Computed values

crystal, symmetry, system, theory, remark, highest-frequency Γ mode without LO–TO splitting [cm⁻¹], experiment
SrNi2Si2, I4/mmm, -3.6% biaxial strain in the (001) plane, r²SCAN, without LO-TO splitting, 379, -
tetragonal Al3As2Sb, I-4m2, -, GGA-PBEsol, without LO-TO splitting, 366, -
triclinic In2Se5S, P1, +1% uniaxial strain along [001], rVV10, without LO-TO splitting, 266, -
orthorhombic CdPb2Sn2Te5, Imm2, on the lattice of MgPb2Sn2Te5, GGA-PBEsol, without LO-TO splitting, 121, -
monoclinic Hg3Zn3Se4Te2, Cm, -, Stillinger-Weber (force field), without LO-TO splitting, 301, -
rhombohedral AgPbP, R3m, -, SOGGA, without LO-TO splitting, 379, -
monoclinic MgAgSe2O6, C2/m, "+2.4% uniaxial strain along [100], other dimensions held", GGA-PBEsol, without LO-TO splitting, 895, -
orthorhombic BiSbIn2O6, Pmn21, -1% uniaxial strain along [001], r²SCAN, without LO-TO splitting, 571, -
rhombohedral Rh2PtCuAl4, R-3m, -, HISS, without LO-TO splitting, 334, -
orthorhombic Ti3MoSi2, Fmm2, -, MACE-MPA-0 (machine-learned potential), without LO-TO splitting, 347, -
trigonal SnInBiSe, P3m1, -, PET-OMAD-S+D3(BJ) (machine-learned potential), without LO-TO splitting, 196, -
cubic ZrRu2Si, Fm-3m, at 3 GPa, GGA-PBEsol, without LO-TO splitting, 267, -
VWRhPt, Pmmm, -, HSE, without LO-TO splitting, 244, -
Cd5S3Te2, I-4m2, -0.75% uniaxial strain along [001], GGA-PBEsol, without LO-TO splitting, 268, -
cubic Pt3Ga, Pm-3m, on the lattice of Pt3Sn, HISS, without LO-TO splitting, 165, -
rhombohedral CsYIn2Br6, R3, -, HSE, without LO-TO splitting, 176, -
HfPt2S4Se2, P-3m1, on the lattice of HfSn2S4Se2, r2SCAN+rVV10, without LO-TO splitting, 315, -
trigonal MgPb3Sn2Te6, P3m1, -, r²SCAN, without LO-TO splitting, 200, -
rhombohedral HgBe4Se2Te3, R3m, -, GGA-PBEsol, without LO-TO splitting, 518, -
monoclinic Cd3SSeTe, Cm, -, SevenNet-0 (machine-learned potential), without LO-TO splitting, 230, -
3R-MoS2, -, at 1 GPa, vdW-DF-cx, without LO-TO splitting, 465, "MoS2 (P63/mmc) at ambient pressure: highest zone-centre phonon = 470 cm⁻¹ (300 K, infrared reflectivity)"
tetragonal Ga2AlBSb4, I-42m, -, PET-OMAD-S (machine-learned potential), without LO-TO splitting, 510, -
orthorhombic BiF3, Cmcm, -, PBEsol+D3(BJ), without LO-TO splitting, 452, -
tetragonal WPt3, P4/mmm, -, r²SCAN, without LO-TO splitting, 193, -